Q: What does PBEsol give for the (11-20) surface of Pt2SSeTe2 (P3m1) (5.8 Å slab)?
A: The E_surf is 0.9 J/m2.

Task: estimate the PBE0@PBE result for the (100) surface of K2PtH4 (I4/mmm) (14.2 Å slab).
Answer: E_vac − E_CBM 1.9 eV

Task: estimate the LAK result for the (100) surface of stishovite (SiO2) (P42/mnm) (12.6 Å film).
Answer: E_vac − E_CBM 3.4 eV
In experiments on SiO2 (amorphous), the electron affinity is 0.9 eV (298 K).

Task: estimate the r2SCAN result for Cs2NbSbO6 (Fm-3m).
Answer: mass per unit volume 6.857 g/cm3, average nearest-neighbor distance 2.222 angstrom, length of lattice vector a 8.235 angstrom, average bond length from Sb to its 6 closest atoms 2.070 angstrom and average bond length from Nb to its 6 closest atoms 2.047 angstrom

Task: estimate the PET-OMat-S (machine-learned potential) result for the (010) surface of ordered Hf0.5Zr0.5O2 (Pmmn) (7.1 Å slab).
Answer: E_surf 0.9 J/m2

Q: What does PBE give for a thin film exposing the (110) face of TiO2 (titanium(IV) oxide) (approximately 10 Å thick, with S on the outermost O sites)?
A: The average nearest-neighbor distance is 1.983 angstrom, the distance between the outermost atomic planes is 10.42 angstrom and the distance from a substituted site to the nearest host atom in the film is 2.378 angstrom.

Task: estimate the WC result for a neutral missing O atom (4-fold site) in ordered Sn0.5Si0.5O2 (Cmmm) (24-atom supercell, elemental reference states) (remark: doubtful: it includes the strain energy of another functional's geometry).
Answer: defect formation enthalpy ΔH_f 3.3 eV

Q: What does LDA give for GeSc2Te4 (I-4m2)?
A: The enthalpy of formation is -0.9 eV atom⁻¹.

Q: What does PBEsol+D3(BJ) give for antifluorite diberyllium boride?
A: The N(E) within ~0.2 eV of E_F is 0.251 states/eV per atom and the average Fermi velocity is 9.578 10⁵ m/s.

Task: estimate the PET-OMAD-S (machine-learned potential) result for Ca4SiI2Br2 (P-42m).
Answer: enthalpy of formation -1.2 eV atom⁻¹

Task: estimate the PBEsol result for a neutral missing Ga atom (next to 8 Ga, 3 Nb and 1 V) in NbVGa6 (C2/m) (24-atom supercell, elemental reference states).
Answer: defect formation enthalpy ΔH_f 1.5 eV

Task: estimate the HSE06 result for the (010) surface of Mg2ZnO3 (Immm) (4.3 Å slab).
Answer: calculated lowest direct bandgap 3.752 eV

Q: What does rev-vdW-DF2 give for Ga2Al2Se5S (Cm)?
A: The m_e* is 0.19 m0.

Q: What does rev-vdW-DF2 give for Ag incorporated on the In sublattice in hafnium indium carbide MAX phase (1 out of 8)?
A: The N(E) within ~0.4 eV of E_F is 0.347 states/eV per atom.

Q: What does r2SCAN give for the (001) surface of CdSb (cadmium monoantimonide) (Pbca) (8.5 Å slab)?
A: The calculated energy gap is 1.0 eV.
Measurements on bulk CdSb (Pbca) find a band gap of 0.45 eV (300 K, quoted from Ermanis and Miller).

Q: What does r2SCANh give for NaTaO3 (sodium metatantalate) (R-3)?
A: The calculated energy gap is 6.0 eV.
In experiments on NaTaO3 (perovskite, Pnma), the band gap is 4.0 eV (approximate).

Task: estimate the PBEsol result for Si incorporated on the P sublattice (next to 1 Al and 3 Sc) in ScAlP2 (P3m1) (dopant: Si, 5.56%).
Answer: total magnetic moment per cell 1 Bohr magnetons and largest on-site spin moment 0.211 Bohr magnetons

Task: estimate the PBEsol result for the (001) surface of rock-salt lanthanum monoantimonide (19.4 Å slab).
Answer: work function φ 4.0 eV

Task: estimate the PBEsol result for the (110) surface of face-centered cubic caesium (10.7 Å slab).
Answer: work function φ 2.0 eV
Experimentally, Cs (bcc, Im-3m) has a work function of 2.18 eV (single crystal, (110) face).

Q: What does HSE06@PBE give for a free-standing 2D crystal of ordered In0.5Ga0.5S (R3m) (1 ML) (remark: doubtful)?
A: The ionization energy is 7.1 eV.

Q: What does PBEsol give for Mn2CdSi (P4/mmm)?
A: The length of lattice vector a is 2.729 angstrom and the c lattice constant is 7.183 angstrom.

Q: What does LDA give for a neutral missing Nb atom in TiNbB4 (P-3m1) (supercell size: 54 atoms)?
A: The N(E) within ~0.4 eV of E_F is 0.206 states/eV per atom.

Q: What does LDA give for Ni2GeSi (Pmc21)?
A: The V/N is 12 A^3/atom.

Task: estimate the PBE+D3(BJ) result for TaWS4 (Pmma).
Answer: V/N 18 A^3/atom